1. kesterite Cu2ZnSiS4: PET-MAD-S 1.6 (machine-learned potential) V/N 18 Å³/atom [lab value: Cu2ZnSiS4 (Pmn21): volume = 18.26 Å³/atom (296 K, diffraction)]
2. TiMoReS6 in P3m1: rVV10 V/N 19 Å³/atom
3. Cr7 Ge1 in Pm-3, no. 200, (111) biaxial strain, ε = -2%: GGA-PBEsol V/N 11 Å³/atom
4. Al4 La1 Sc1 in Pmma, no. 51: r²SCAN V/N 20 Å³/atom
5. C1 Mo3 N3 Nb1 in P3m1, no. 156, (0001) biaxial strain, ε = +2.4%: r²SCAN V/N 11 Å³/atom
6. Hg7 S5 Se1 Te1 in R3m, no. 160: r²SCAN V/N 28 Å³/atom
7. Bi1 Lu5 S4 in Immm, no. 71: HSE V/N 22 Å³/atom
8. rhombohedral double perovskite Ba2BiTaO6: GGA-PBEsol V/N 16 Å³/atom
9. Ga1 Ni5 P1 in P4/mmm, no. 123, (100) biaxial strain, ε = +1.6%: GGA-PBEsol V/N 11 Å³/atom
10. Li1 Pt8 in I4/mmm, no. 139: SOGGA V/N 14 Å³/atom
11. SnBrI in Pnma: r2SCAN+rVV10 V/N 34 Å³/atom
12. TiNbRh6In4 in Fmmm: r²SCAN V/N 16 Å³/atom
13. In1 S2 Se2 Ta2 in Cm, no. 8: r²SCAN V/N 23 Å³/atom
14. Ge4 Si3 Sn5 in P3m1, no. 156: r²SCAN V/N 27 Å³/atom
15. S1 Se1 Ti1 in Pc, no. 7: r²SCAN V/N 28 Å³/atom
16. Co2 Rh1 Ta1 in P4/mmm, no. 123: r²SCAN V/N 13 Å³/atom